Cs2O12TeW3 (space group P63, hexagonal) | optB88-vdW | volume 16 Å³/atom [measured: volume 16.03 Å³/atom (296 K, diffraction)]
magnetoplumbite-type Fe12O19Sr | r2SCAN+rVV10 | volume 11 Å³/atom [measured: volume 10.81 Å³/atom (293 K, diffraction)]
GeTe4Zr (space group Cmc21, orthorhombic) | revPBE (remark: it relaxed far from the starting structure) | volume 45 Å³/atom [measured: volume 29.04 Å³/atom (150 K, diffraction)]
Ni5Pr (space group P6/mmm, hexagonal) | OFR2 | volume 14 Å³/atom [measured: volume 14.12 Å³/atom (diffraction)]
C40 TaSi2 (space group P6422) | LAK | volume 15 Å³/atom [measured: volume 14.47 Å³/atom (diffraction)]
La3Ni (space group Pnma, orthorhombic) | MS2 | volume 29 Å³/atom
C15 TaV2 | revPBE+D3 | volume 14 Å³/atom [measured: volume 15.29 Å³/atom (diffraction)]
CaCl2-type Br2Ca | vdW-DF2 | volume 34 Å³/atom [measured: volume 32.74 Å³/atom (diffraction)]
BaIn2O4 (space group P21/c, monoclinic) | r²SCAN | volume 15 Å³/atom [measured: volume 14.68 Å³/atom (diffraction)]
Cd2Sb2Sr (space group P-3m1, trigonal) | LAK | volume 33 Å³/atom [measured: volume 30.04 Å³/atom (diffraction)]
A15 AlMo3 (space group Pm-3n, cubic) | revTPSS | volume 15 Å³/atom
GeLi2Zn (space group F-43m, cubic) | r²SCAN | volume 14 Å³/atom [measured: volume 14.28 Å³/atom (diffraction)]
O6Os2Rb (space group Fd-3m, cubic) | B3LYP | volume 15 Å³/atom [measured: volume 14.37 Å³/atom (300 K, diffraction)]
ISSc (space group Pmmn, orthorhombic) | rev-vdW-DF2 | volume 29 Å³/atom
orthorhombic N2SiZn | LAK | volume 10 Å³/atom
NdFeO3 (space group Pnma) | revPBE+D3 | volume 12 Å³/atom [measured: volume 11.82 Å³/atom (293 K, diffraction)]